{"formula": "In6P4SbAs", "sg": "Cm", "case": "-3% (010) biaxial strain", "xc": "DFT-r2SCAN", "remark": "without LO-TO splitting", "top zone-centre optical mode [cm-1]": 340}
{"formula": "Nb2CrZn", "sg": "P4/mmm", "xc": "DFT-HSE06", "frequency of the lowest Γ-point optical mode (negative values denote imaginary frequencies) [cm-1]": 120.3}
{"formula": "NbGa", "sg": "Cmcm", "xc": "HSEsol", "theoretical band gap [eV]": 0.00}
{"formula": "ZrCoNiSi2", "sg": "I-4m2", "case": "+1% uniaxial strain parallel to [001]", "xc": "DFT-r2SCAN", "a [angstrom]": 3.748, "c [angstrom]": 9.686, "volumetric mass density [g/cm^3]": 6.470, "mean nearest-neighbor separation [angstrom]": 2.379, "minimum first-shell distance around Ni [angstrom]": 2.248, "longest center-to-vertex distance in the Ni coordination polyhedron [angstrom]": 2.248}
{"formula": "ScMoN3", "sg": "Ama2", "case": "+3% (100) biaxial strain", "xc": "DD-RSH-CAM", "theoretical band gap [eV]": 1.96}
{"formula": "Ta3Ti3Ge2Si", "sg": "P-62m", "xc": "r2SCAN+D3(BJ)+SOC", "formation enthalpy [eV atom⁻¹]": -0.61}
{"formula": "Ta2Nb2AsN3", "sg": "Pmm2", "case": "+0.8% (001) biaxial strain", "xc": "rSCAN", "theoretical minimum direct band gap [eV]": 0.432}
{"formula": "Pt2Al", "sg": "Fm-3m", "xc": "DFT-r2SCAN", "volumetric mass density [g/cm^3]": 14.37, "mean nearest-neighbor separation [angstrom]": 2.501, "a [angstrom]": 5.777, "average nearest-neighbor distance at the 4-coordinate Pt site [angstrom]": 2.501}
{"formula": "Mo3VSi4", "sg": "Pmmm", "xc": "PET-OMat-S (machine-learned potential)", "V/N [Å^3/atom]": 14.1}
{"formula": "ZnZrO3 (zinc zirconate)", "sg": "R-3", "xc": "rigid-ion Morse (force field)", "elastic tensor component C44 [GPa]": 34.63, "VRH Poisson's ratio": 0.354, "isotropic aggregate V_P [km/s]": 6.050, "transverse sound velocity v_t of the polycrystalline aggregate [km/s]": 2.878, "Debye temperature Θ_D from the average sound velocity [K]": 424.3}
{"formula": "B3 zinc oxide", "case": "-2.4% uniaxial strain parallel to [110]", "xc": "CHGNet 0.3.0 (machine-learned potential)", "remark": "without LO-TO splitting", "top zone-centre optical mode [cm-1]": 353, "expt.": "unstrained ZnO (P63mc): highest zone-centre phonon 551.7 cm⁻¹ (single crystal, 10 K, inelastic neutron scattering)"}
{"formula": "GeZr4S3Se7", "sg": "P3m1", "xc": "r2SCAN+D3(BJ)", "frequency of the lowest Γ-point optical mode (negative values denote imaginary frequencies) [cm-1]": 14.32}